At the HSE06 hybrid DFT level, VCoGe (P6₃/mmc) (-1.6% isotropic strain within the (0001) plane) (remark: without LO-TO splitting) shows a highest optical phonon frequency at Γ of 330 cm-1. According to r²SCAN+D3(BJ), lithium fluorosulfonate (C2/m) ((001)-plane biaxial strain: +1.5%, cell clamped out of plane) (remark: without LO-TO splitting) has a highest optical phonon frequency at Γ of 1340 cm-1. At the PET-OMAD-S (machine-learned potential) level, W₅TaAl₂ (P4̄m2) (remark: without LO-TO splitting) shows a highest optical phonon frequency at Γ of 335 cm-1. At the SevenNet-l3i5 (machine-learned potential) level, HfAu2In (P4/mmm) (remark: doubtful: it relaxed to a cell whose proportions differ from the given one's by over 8%; without LO-TO splitting) shows a highest optical phonon frequency at Γ of 140 cm-1. At the GGA-PBEsol level, Rb₂Ag₂ThS₄ (C2/m) (cell parameters taken from K₂Ag₂ThS₄) (remark: without LO-TO splitting) shows a highest optical phonon frequency at Γ of 293 cm-1. According to GGA-PBEsol, Cu2Au2Ag (C2/c) (+1.5% biaxial strain in the (001) plane) (remark: without LO-TO splitting) has a highest optical phonon frequency at Γ of 214 cm-1. At the GGA-PBEsol level, WZr₃C₄ (Amm2) (remark: without LO-TO splitting) shows a highest optical phonon frequency at Γ of 738 cm-1. At the GGA-PBEsol level, PNO (I2₁2₁2₁) (+1% isotropic strain within the (010) plane) (remark: without LO-TO splitting) shows a highest optical phonon frequency at Γ of 1262 cm-1. At the GGA-PBEsol level, indium phosphide (P4₂/mnm) (remark: without LO-TO splitting) shows a highest optical phonon frequency at Γ of 342 cm-1. Experimentally, InP (zinc blende, F-43m) has a highest zone-centre phonon of 305 cm⁻¹ (single crystal, 300 K, Raman scattering). At the r2SCAN meta-GGA level, BaCdF₄ (Cmc2₁) (cell parameters taken from BaMgF₄) (remark: without LO-TO splitting) shows a highest optical phonon frequency at Γ of 506 cm-1. According to r2SCAN meta-GGA, Mg2HfTiO6 (R3) (remark: without LO-TO splitting) has a highest optical phonon frequency at Γ of 773 cm-1. At the GGA-PBEsol level, CsTlIn₂Cl₄ (P2/m) (remark: without LO-TO splitting) shows a highest optical phonon frequency at Γ of 157 cm-1. At the PET-OMAD-S (machine-learned potential) level, BeZnCd₄Te₆ (Cm) (remark: without LO-TO splitting) shows a highest optical phonon frequency at Γ of 422 cm-1. According to SevenNet-l3i5 (machine-learned potential), ZrV₄W (F4̄3m) (at p = 6 GPa) (remark: without LO-TO splitting) has a highest optical phonon frequency at Γ of 300 cm-1. According to GGA-PBEsol, SrHfPtAs2 (I-4m2) (remark: without LO-TO splitting) has a highest optical phonon frequency at Γ of 218 cm-1. According to GGA-PBEsol, In₃Ga₄P₆As (R3m) (-3% isotropic strain within the (0001) plane) (remark: without LO-TO splitting) has a highest optical phonon frequency at Γ of 387 cm-1. At the GGA-PBEsol level, nickel disilicide (Fm3̄m) (remark: without LO-TO splitting) shows a highest optical phonon frequency at Γ of 331 cm-1. At the r2SCAN meta-GGA level, Ga3AlN3P (P3m1) (remark: without LO-TO splitting) shows a highest optical phonon frequency at Γ of 732 cm-1. According to r2SCAN meta-GGA, WV₂C₂ (R3̄m) (remark: without LO-TO splitting) has a highest optical phonon frequency at Γ of 634 cm-1. According to PET-OMat-S (machine-learned potential), Ta₂Nb₂AsBi₃ (Pmm2) (remark: without LO-TO splitting) has a highest optical phonon frequency at Γ of 222 cm-1. At the HISS+SOC level, Al₂S₂Se (Cc) (remark: without LO-TO splitting) shows a highest optical phonon frequency at Γ of 518 cm-1. According to GGA-PBEsol, TiNiGe (Pnma) ([010] axis strained uniaxially by -2%) (remark: without LO-TO splitting) has a highest optical phonon frequency at Γ of 323 cm-1. According to PET-OMat-S (machine-learned potential), BaCuGaSi₂ (I4̄m2) (remark: without LO-TO splitting) has a highest optical phonon frequency at Γ of 345 cm-1. According to GGA-PBEsol, α-germanium telluride ([112̄0] axis strained uniaxially by +2%) (remark: without LO-TO splitting) has a highest optical phonon frequency at Γ of 124 cm-1. In the lab, unstrained GeTe (rhombohedral, R3m) shows a highest zone-centre phonon of 122 cm⁻¹ (A1 mode, Raman).